{"formula": "CaZn2N2", "sg": "P-3m1", "xc": "rVV10", "cell volume per atom [Å3/atom]": 12.8}
{"formula": "eta-TiNi3", "sg": "P6_3/mmc", "xc": "BLYP", "cell volume per atom [Å3/atom]": 12.3, "lab value": "volume = 11.67 Å³/atom (diffraction)"}
{"formula": "Ag2In2GeSe6", "sg": "Cc", "xc": "DFT-PBEsol", "cell volume per atom [Å3/atom]": 25.6, "lab value": "volume = 25.76 Å³/atom (diffraction)"}
{"formula": "Rb3Sb2Br9", "sg": "P-3m1", "xc": "optB88-vdW", "cell volume per atom [Å3/atom]": 36.1, "lab value": "volume = 37.89 Å³/atom (diffraction)"}
{"formula": "tetragonal PdS", "xc": "LAK", "cell volume per atom [Å3/atom]": 18.5, "lab value": "volume = 17.07 Å³/atom (diffraction)"}
{"formula": "monoclinic Al2Mo3O12", "xc": "PBE+D3", "remark": "D3 may have made this false", "cell volume per atom [Å3/atom]": 14.9}
{"formula": "Na6Si3OS8", "sg": "P2_1/c", "xc": "DFT-PBE", "cell volume per atom [Å3/atom]": 22.9}
{"formula": "chalcopyrite AgInS2", "sg": "I-42d", "xc": "hybrid DFT (HSE06)", "cell volume per atom [Å3/atom]": 24.8, "lab value": "volume = 24.16 Å³/atom (diffraction)"}
{"formula": "body-centered cubic Mo", "xc": "PBEsol, at 300 K with vibrations, on the crystal relaxed again in that", "cell volume per atom [Å3/atom]": 15.4, "lab value": "volume = 15.58 Å³/atom (diffraction)"}
{"formula": "double perovskite Ca2InNbO6", "xc": "DFT-PBE", "cell volume per atom [Å3/atom]": 12.8, "lab value": "volume = 12.52 Å³/atom (diffraction)"}
{"formula": "half-Heusler HfPdSn", "sg": "F-43m", "xc": "r²SCAN+D3", "cell volume per atom [Å3/atom]": 20.8, "lab value": "volume = 20.83 Å³/atom (diffraction)"}
{"formula": "rock-salt RbF", "xc": "PBEsol, at 300 K with vibrations, on the crystal relaxed again in that", "cell volume per atom [Å3/atom]": 22.9, "lab value": "volume = 22.43 Å³/atom (diffraction)"}
{"formula": "DyVO4", "sg": "I41/amd", "xc": "vdW-DF3-opt2", "cell volume per atom [Å3/atom]": 13.3, "lab value": "volume = 13.34 Å³/atom (diffraction)"}
{"formula": "LaAu", "sg": "Pnma", "xc": "revTPSS", "cell volume per atom [Å3/atom]": 26.9}
{"formula": "L12 LuPd3", "xc": "DFT (r2SCAN)", "cell volume per atom [Å3/atom]": 16.9, "lab value": "volume = 16.35 Å³/atom (diffraction)"}
{"formula": "Ruddlesden-Popper Ba2ZrS4", "xc": "revTPSS", "cell volume per atom [Å3/atom]": 27.9}